First-principles data

Compound & Space group & System & Theory & Remark & Result & experiment \\
\hline
K$_2$Ca$_2$SbBi & P4mm, no. 99 & - & r²SCAN & - & cell parameter a 5.359 angstrom; c-axis length 8.348 angstrom & - \\
Sr$_2$Ag$_3$GaAl$_4$ & P$\bar{4}$m2, no. 115 & Zr on the Sr site, with 25% zirconium & r²SCAN & - & cell parameter a 4.384 angstrom; c-axis length 10.79 angstrom; average distance from the dopant site to its 16 nearest neighbors 3.315 angstrom; per-atom volume change ΔV/V$_0$ -4.668 % & - \\
VSi$_2$ & P3$_2$12, no. 153 & Zn on the Si site, substituted fraction x = 1/18 & r²SCAN & - & cell parameter a 4.544 angstrom; c-axis length 6.339 angstrom; average distance from the dopant site to its 10 nearest neighbors 2.585 angstrom; per-atom volume change ΔV/V$_0$ 0.811 % & - \\
CuSiO3 & Pmma & V substituting for Cu, 25% V & r²SCAN+D3(BJ) & not the ground state & cell parameter a 9.046 angstrom; b 2.847 angstrom; c-axis length 4.507 angstrom; average distance from the dopant site to its 4 nearest neighbors 1.942 angstrom & - \\
Hf2S2TeSe & Imm2 & - & r²SCAN & - & cell parameter a 7.602 angstrom; b 7.746 angstrom; c-axis length 10.68 angstrom; ρ$_{calc}$ 6.630 g/cm3; mean nearest-neighbor separation 2.620 angstrom; avg. distance from Hf to its 6 NNs 2.664 angstrom & - \\
Pt7Ag2 & P-31m & - & r²SCAN & - & cell parameter a 4.819 angstrom; c-axis length 6.977 angstrom; ρ$_{calc}$ 18.71 g/cm3; mean nearest-neighbor separation 2.762 angstrom; separation of the closest pair of atoms 2.753 angstrom & - \\
ScAlGe & P4/nmm, no. 129 & - & r²SCAN & - & cell parameter a 3.874 angstrom; c-axis length 7.166 angstrom & - \\
SrMgCu2Ga2 & C2/m & In substituting for Mg, 1 in 4 & r²SCAN & - & cell parameter a 7.442 angstrom; b 4.297 angstrom; c-axis length 7.356 angstrom; average distance from the dopant site to its 12 nearest neighbors 2.837 angstrom; per-atom volume change ΔV/V$_0$ 0.476 % & - \\
CsCl-type FeSi & - & Os on the Fe site, with 6.25% osmium & r²SCAN & - & cell parameter a 2.745 angstrom; average distance from the dopant site to its 8 nearest neighbors 2.439 angstrom; per-atom volume change ΔV/V$_0$ 2.015 % & - \\
MnPbTeO$_6$ & P312, no. 149 & - & r²SCAN & not the ground state & cell parameter a 5.098 angstrom; c-axis length 5.441 angstrom & a = 5.101 Å (powder X-ray diffraction) \\
LaBS3 & C2/m & - & r²SCAN & - & cell parameter a 10.35 angstrom; b 8.309 angstrom; c-axis length 4.575 angstrom & - \\
TaW$_2$Mo & Fm$\bar{3}$m, no. 225 & - & r²SCAN & - & cell parameter a 6.382 angstrom & - \\
X1-Gd$_2$SiO$_5$ & - & F on the O site (site 2 of 5), substituted fraction x = 1/20 & PBEsol & - & cell parameter a 9.058 angstrom; b 7.283 angstrom; c-axis length 6.672 angstrom; average distance from the dopant site to its 4 nearest neighbors 2.448 angstrom; per-atom volume change ΔV/V$_0$ 2.491 % & - \\
RhRu6 & C2/m & - & r²SCAN & - & cell parameter a 4.637 angstrom; b 2.675 angstrom; c-axis length 15.40 angstrom; ρ$_{calc}$ 12.40 g/cm3; mean nearest-neighbor separation 2.660 angstrom; avg. distance from Rh to its 12 NNs 2.690 angstrom & - \\
CuZn$_2$AlTe$_4$ & I$\bar{4}$2m, no. 121 & Sn on the Al site, substituted fraction x = 1/5 & HSE06 & - & cell parameter a 6.135 angstrom; c-axis length 12.25 angstrom; average distance from the dopant site to its 4 nearest neighbors 2.901 angstrom; per-atom volume change ΔV/V$_0$ 1.724 % & - \\
Rh$_2$ZnSn$_4$ & R$\bar{3}$m, no. 166 & - & r²SCAN & - & cell parameter a 4.335 angstrom; c-axis length 26.84 angstrom & - \\
Pd$_5$SnGe & P4/mmm, no. 123 & - & r²SCAN & - & cell parameter a 4.016 angstrom; c-axis length 6.990 angstrom & - \\
Lu$_2$NBi & P4/nmm, no. 129 & - & r²SCAN & - & cell parameter a 4.436 angstrom; c-axis length 8.894 angstrom; ρ$_{calc}$ 10.87 g/cm3; mean nearest-neighbor separation 2.449 angstrom; mean nearest-neighbour distance of Lu 2.243 angstrom & - \\
M-type GdTaO4 & C2/c & F substituting for O (4-fold site), 6.25% F & PBEsol & - & cell parameter a 6.998 angstrom; b 11.06 angstrom; c-axis length 5.083 angstrom; average distance from the dopant atom to the nearest neighboring atom 2.079 angstrom; per-atom volume change ΔV/V$_0$ 1.528 % & - \\
rhombohedral perovskite LaCuO$_3$ & - & Te on the Cu site, substituted fraction x = 1/8 & r²SCAN & - & cell parameter a 5.582 angstrom; c-axis length 13.29 angstrom; average distance from the dopant site to its 6 nearest neighbors 1.905 angstrom; per-atom volume change ΔV/V$_0$ 4.371 % & - \\
Cd$_3$HgZn$_2$Te$_6$ & P1, no. 1 & - & HSE06 & - & cell parameter a 4.539 angstrom; b 9.085 angstrom; c-axis length 10.15 angstrom & - \\
V2Ru3Fe3 & R3m & W substituting for V (14-fold site), 1 in 8 & PBEsol & - & cell parameter a 4.147 angstrom; c-axis length 20.35 angstrom; average distance from the dopant site to its 14 nearest neighbors 2.714 angstrom; per-atom volume change ΔV/V$_0$ 0.848 % & - \\
LaOH & R-3m & N substituting for O, 1 in 8 & HSE06 & - & cell parameter a 4.048 angstrom; c-axis length 19.96 angstrom; average distance from the dopant site to its 4 nearest neighbors 2.444 angstrom; per-atom volume change ΔV/V$_0$ 0.846 % & - \\
MnPd$_6$Ni & P4/mmm, no. 123 & Li on the Pd site (next to 2 Mn, 2 Ni and 8 Pd), substituted fraction x = 1/24 & r²SCAN & - & cell parameter a 3.851 angstrom; c-axis length 7.770 angstrom; average distance from the dopant site to its 12 nearest neighbors 2.708 angstrom & - \\